Simulation summary

Compound, Space group, System, Theory, Remark, Highest-frequency Γ mode without LO–TO splitting [cm-1], experimental value
Na2ClBr, R-3m, -, DFT (PBEsol), without LO-TO splitting, 208, -
B4N3P, "P-43m, cubic", -, PET-OMAD-S (machine-learned potential), without LO-TO splitting, 1169, -
Li-Ru-In compound LiRuIn2, "Fm-3m, cubic", "under biaxial strain of +4.5% in the (110) plane, other dimensions fixed", DFT (PBEsol), without LO-TO splitting, 332, -
ZnCr2O4, Fd-3m, -, rigid-ion Morse (force field), not the ground state; without LO-TO splitting, 846, "highest zone-centre phonon 688 cm⁻¹ (cubic spinel, single crystal, 300 K, Raman scattering)"